First-principles data

r2SCAN+rVV10 predicts that a Bi atom occupying a Sb lattice site (BiSb) (4-fold site) in barium palladium zinc antimonide BaPdZnSb2 (Cmme) (sublattice concentration 1/12) (remark: doubtful: it includes the strain energy of another functional's geometry) has an energy of substitution of 0.35 eV. r²SCAN predicts that AgAsSe (Pnma) has a theoretical density of 5.661 g/cm^3, an average nearest-neighbour interatomic distance of 2.439 Å, an a-axis length of 12.38 Å, a unit cell dimension b of 4.012 Å, a unit cell dimension c of 6.180 Å and an average distance between As and its 4 nearest neighbours of 2.519 Å. HSE06 gives a neutral Al monovacancy (VAl) (4-fold site) in zinc aluminum sulfide ZnAl5S8 (I-4m2) (supercell size: 28 atoms, reference: pure elements) (remark: doubtful: it includes the strain energy of another functional's geometry) an E_f of 0.33 eV. HISS predicts that a (100)-oriented surface of intermetallic CoPtNi2 (I-4m2) (slab thickness = 3.6 Å) (remark: doubtful: the cells may be in different spin or electronic states, so their differences needn't come from the stated change) has a net magnetic moment μ of 1.17 Bohr magnetons per atom. r²SCAN gives a neutral Ti vacancy (site 2 of 2) in HfTi2SiO8 (Imm2) (48-atom cell) a total spin magnetic moment of the cell of 4 Bohr magnetons. r²SCAN predicts that intermetallic BaAgBi (P-6m2) has an atomic volume of 33.9 Å3/atom. In experiments on BaAgBi (P63/mmc), the volume is 32.17 Å³/atom (293 K, diffraction). SOGGA predicts that a (11-20) thin film of tungsten titanium vanadium carbide WTi2VC4 (thickness ≈ 8 Å) has a calculated band gap of 0.00 eV. PET-OMat-S+D3(BJ) (machine-learned potential) gives a (11-20)-oriented surface of Zn3Mg2STe4 (R3m) (slab thickness = 4.3 Å) a surface energy σ of 0.41 J m⁻².